- C₁₀H₈BrN₃O₂ (No. 11): GW (G0W0 from r2SCAN) calculated smallest direct gap 4.924 eV
- Li4HF3 (Pm-3m), -0.75% uniaxial strain along [111]: DFT (LDA) calculated smallest direct gap 6.928 eV
- Ba₄SbTe₂Cl (No. 139): SG4 calculated smallest direct gap 0.472 eV
- In₂S₃ (No. 9), uniaxial strain ∥ [010]: -3%: DFT-PBEsol calculated smallest direct gap 1.589 eV [observed: unstrained In2S3 (β, I41/amd): smallest direct gap 2.03 eV (300 K, optical)]
- Bi₂OS₂ (No. 129): rVV10 calculated smallest direct gap 0.930 eV [observed: optical gap 0.99 eV (from a Tauc plot that assumes a direct transition, at an unstated temperature, by diffuse reflectance, on a powder)]
- K4NiPdSe4 (C2/m), on the lattice of K4NiPdTe4: DFT-HSE06 calculated smallest direct gap 2.060 eV
- C₆Br₃F₃ (No. 15): SCAN+rVV10 calculated smallest direct gap 3.218 eV
- BiSbSeTe2 (C2), at 1 GPa: optB88-vdW (remark: doubtful: the gap is so narrow that the bands may be crossed or inverted) calculated smallest direct gap 0.429 eV
- AuCl3 (P21/c), +1% biaxial strain in the (001) plane, other dimensions held: GW (G0W0 from r2SCAN) calculated smallest direct gap 3.793 eV
- K3In2Br5 (I4/mmm): DFT-r2SCAN calculated smallest direct gap 2.072 eV
- C₆H₂₂Br₄N₂Sn (No. 2), pressurized to 4 GPa: DFT-r2SCAN calculated smallest direct gap 4.659 eV
- ordered BeBr₁.₅I₀.₅ (No. 8): GLLB-SC calculated smallest direct gap 8.356 eV
- cubic CdSe (No. 216), under biaxial strain of +1.6% in the (110) plane: SCAN calculated smallest direct gap 0.818 eV [observed: unstrained CdSe (zincblende, F-43m): band gap 1.7 eV (300 K)]
- ordered ZnS₀.₂₅Se₀.₇₅ (No. 38), uniaxial strain ∥ [010]: -1.5%: DD-r2SCANH calculated smallest direct gap 2.799 eV
- HgLiSeH (No. 166): DFT-HSE06 calculated smallest direct gap 1.812 eV
- ordered MoS₀.₅Se₁.₅ (No. 156), under biaxial strain of -3% in the (0001) plane: GW (G0W0 from PBE) calculated smallest direct gap 1.822 eV